IrCu3Al3 [No. 160] by PET-MAD-S 1.6 (machine-learned potential) → volume per atom 13.6 Å³/atom
Mg3Y2O6 [R3m] by LAK → calculated E_gap 2.88 eV
Ti3RuCoCu [No. 139], (001) in-plane biaxial strain of +1.5% by r2SCAN meta-GGA → mean density of states in a window of roughly ±0.4 eV centred on EF 0.753 states/eV per atom, electron spin polarization in an energy window around EF 20.72 %, highest spin magnetic moment among all atomic sites 1.484 μB, E_strain 3.806 meV per atom, mean in-plane stress (negative in compression) 2.981 GPa
Ta3MoCo2Cu2 [No. 99] by PBEsol+SOC → magnetic moment 0.20 μB/atom
La2InO2 [No. 139] by r2SCAN meta-GGA → volume per atom 24.2 Å³/atom
In2SnS5 [P1] by HSE06 hybrid DFT → calculated minimum direct band gap 2.553 eV, harmonic mean of the directional hole effective masses 0.907 m0
Sc3Au2Hg [P4/mmm] by PET-OMat-S (machine-learned potential) → shear modulus (VRH average) 34.06 GPa, Hill-averaged Young's modulus 90.69 GPa, elastic stiffness c11 123.2 GPa, elastic stiffness c12 75.04 GPa, elastic stiffness c13 73.68 GPa, elastic stiffness c33 116.7 GPa
Pt2Pb5 [R-3m] by MS1 → mean density of states in a window of roughly ±0.2 eV centred on EF 0.479 states/eV per atom
Mo2WNi3AlGe2 [No. 6] by r²SCAN+rVV10 → mean density of states in a window of roughly ±0.2 eV centred on EF 0.804 states/eV per atom
TiCo [No. 123], in the TiIr lattice by DFT-LDA → magnetic moment 0.00 μB/atom
BaPd2S4 [P21/m], -0.8% biaxial strain in the (001) plane by GW (G0W0 from PBE) → calculated E_gap 1.55 eV
In4TeSeS2 [No. 1] by SevenNet-0+D3(BJ) (machine-learned potential) → ΔEf -0.48 eV/atom
silicon(IV) fluoride [No. 217] by vdW-DF3-opt2 → volume per atom 15.2 Å³/atom; vs lab value: volume = 15.83 Å³/atom (diffraction)
RuMo2SiN2 [No. 99] by PET-OMat-S (machine-learned potential) (remark: without LO-TO splitting) → highest Γ-point phonon frequency 524 1/cm
Sr2HfPtO6 [No. 12], external pressure of 10 GPa by DD-RSH-CAM → calculated minimum direct band gap 4.791 eV
ScZrTaO6 [No. 102], +1.5% shear, axes [001] and [110] by MACE-MPA-0 (machine-learned potential) → E_strain 0.762 meV per atom, shear stress σs 1.296 GPa